Computed values

1. SrTiO$_3$ (STO) (R-3, rhombohedral), (11-20) slab, 10.7 Å film: HSE06 hybrid DFT calculated minimum vertical band gap 5.242 eV; vs expt.: bulk SrTiO3 (cubic perovskite, Pm-3m): smallest direct gap = 3.77 eV (single crystal, 300 K, spectroscopic ellipsometry)
2. Ag3 Co5 (P3m1, trigonal): HSE06 hybrid DFT ΔH$_f$ 0.08 eV atom⁻¹
3. InGa3P2As2 (Amm2), S substituting for As, 1 in 8: mBEEF (remark: doubtful: it includes the strain energy of another functional's geometry) substitution energy 0.53 eV
4. Be1 H1 Sb1 Sr1 (P3m1, trigonal), substitutional Sn on the Sb site, 1 in 9: r2SCAN meta-GGA cell parameter a 4.258 Å, lattice parameter c 4.889 Å, ⟨d$_{NN}$⟩ (dopant site, 3-fold coordination) 2.522 Å, volumetric strain based on volume per atom 0.108 %
5. Al8 Cr4 La1 (C2/m, monoclinic), substitutional Pb on the Al site (14-fold site), 1 in 16: mBEEF (remark: doubtful) density of states N(E) averaged over approximately E$_F$ ± 0.4 eV 0.493 states/eV per atom, near-E$_F$ spin polarization -0.51 %, total magnetic moment per cell 0.218 μ_B, largest on-site spin moment 2.905 μ_B
6. Ga1 In1 Se3 (P2$_1$/m, monoclinic): DFT-LDA calculated minimum vertical band gap 0.503 eV
7. delafossite ScCuO$_2$ (R-3m, rhombohedral), (11-20) slab, 4.8 Å film: vdW-DF3-opt2 calculated electronic band gap 1.95 eV; vs expt.: bulk ScCuO2 (3-layer polytype, R-3m): optical gap = 3.88 eV (powder, UV-vis absorption spectra)
8. Ag5 F8 K3 (Amm2, orthorhombic): r2SCAN meta-GGA volume 15.8 A^3/atom
9. Ag1 As5 Ba8 (I-4, tetragonal), neutral Ag on the As site (site 2 of 2), 28-atom cell: r2SCAN meta-GGA total magnetic moment per cell 2 μ_B, largest on-site spin moment 0.162 μ_B
10. Tl$_2$GeF$_6$ (thallium hexafluorogermanate) (Fm-3m, cubic), (1 1 0) slab, 12.0 Å film: r2SCAN meta-GGA average nearest-neighbor distance ⟨d$_{NN}$⟩ 2.054 Å, film thickness t from the outermost nuclear positions 11.36 Å, shortest nearest-neighbor distance 1.794 Å
11. Al2 Ga1 P3 (P31m, trigonal), (10-10) slab, 11.6 Å film: r2SCAN meta-GGA surface energy σ 0.87 J/m2
12. Mg2PdO4 (Imma), neutral Mg vacancy (4-fold site), 56-atom cell: DFT (PBEsol) (remark: doubtful: the moment doesn't fit the electron count, so bands are partly filled on this k-mesh) calculated maximum bandgap in the neighbourhood of the Fermi energy 0.553 eV, calculated E$_{LUMO}$ − E$_{HOMO}$ 0.000 eV